How well do first-principles methods describe C12S2Cl10 (C2/c)?

Volume. Calculations give 17.81 Å³/atom with r2SCAN+rVV10. Experiment gives 18.77 Å³/atom (298 K, diffraction).